Formula	Symmetry	Case	observed	Method	Remark	Result
Au3Ag2	C2/m	under an applied pressure of 4 GPa	-	EAM (force field)	-	atomic volume 16.4 Å^3/atom
Ga3AlN2Sb2	R3m	-	-	r2SCAN	-	formation enthalpy -0.13 eV/atom
NbRh2	Cmmm	-	-	LDA	doubtful: it includes the strain energy of another functional's geometry	formation enthalpy -0.51 eV/atom
Cu2SiS3	Cmc21	-	-	vdW-DF	-	lowest optical phonon frequency at Γ (imaginary shown as negative) 60.48 1/cm
Au3PS4	P-43m	-	-	PET-OMAD-S (machine-learned potential)	-	polycrystalline longitudinal elastic wave velocity v_l 3.578 km/s; v_t (polycrystal) 1.267 km/s; θ_D from elastic constants 156.8 K
C54 titanium disilicide	-	uniaxially strained by +2.4% along [100]	unstrained TiSi2 (Fddd): volume = 14.14 Å³/atom (diffraction)	HSE06	-	atomic volume 14.1 Å^3/atom
CaPtCuSi2	I-4m2	-	-	PET-OMat-S (machine-learned potential)	-	atomic volume 17.0 Å^3/atom
NaAsSe2	R3m	-	-	HSE06	-	formation enthalpy -0.50 eV/atom